Task: estimate the evGW0@PBEsol result for Cu$_{2}$AlBSe$_{4}$ in No. 82.
Answer: computed minimum direct energy gap 2.435 eV

Task: estimate the PBEsol+U+SOC result for NiSc$_{2}$S$_{4}$ in No. 12 (remark: not the ground state).
Answer: maximum local spin moment 1.554 μ_B and largest orbital moment magnitude on any atom 0.167 μ_B

Q: What does AM05 give for rock salt zirconium(III) nitride in No. 225?
A: The N(E) within ~0.2 eV of E$_{F}$ is 0.324 states/eV per atom and the Fermi velocity averaged over the Fermi surface is 10.41 10⁵ m/s.

Q: What does r2SCAN+rVV10 give for sodium ozonide (NaO$_{3}$) in No. 4?
A: The atomic volume is 12.5 Å^3/atom.
In the lab, NaO3 (Imm2) shows a volume of 13.33 Å³/atom (diffraction).

Task: estimate the HSE06 result for NiPdZn$_{5}$ in No. 123.
Answer: computed E$_{gap}$ 0.00 eV

Q: What does PET-OMAD-S (machine-learned potential) give for BaAs$_{3}$ in No. 12 (+1.6% biaxial strain in the (001) plane, other dimensions held)?
A: The E$_{strained}$ − E$_{unstrained}$ is 3.869 meV per atom and the mean biaxial stress (tension positive) is 1.379 GPa.

Task: estimate the HISS result for Mg$_{2}$Cu$_{3}$P in No. 166 (on the lattice of Mg2Cu3As).
Answer: computed E$_{gap}$ 0.00 eV

Q: What does r2SCAN give for HfGe in No. 194 (started as NiAs type)?
A: The N(E) within ~0.2 eV of E$_{F}$ is 0.318 states/eV per atom, the Fermi velocity averaged over the Fermi surface is 5.286 10⁵ m/s, the unscreened plasma energy averaged over polarisation directions is 3.532 eV, the intraband plasma frequency ω$_{p}$ (E ∥ ab) is 3.532 eV, the Drude plasma energy ħω_p along the c axis is 3.532 eV and the direction-averaged ρλ is 23.83 10⁻¹⁶ Ω m².

Q: What does PBEsol give for Sc2Mn3Ir in R-3m?
A: The formation energy per atom is -0.39 eV per atom.

Task: estimate the r2SCAN result for ordered In$_{0.25}$Ga$_{0.75}$Sb$_{0.25}$As$_{0.75}$ in No. 38.
Answer: formation energy per atom -0.37 eV per atom

Q: What does r2SCAN+D3(BJ) give for RbGaSbH in No. 156?
A: The harmonic mean of the directional hole effective masses is 0.140 m_0.

Task: estimate the PET-MAD-S 1.6+D3(BJ) (machine-learned potential) result for rutile tin(IV) oxide in No. 136.
Answer: lowest zone-center optical phonon frequency (negative if imaginary) 110.5 cm-1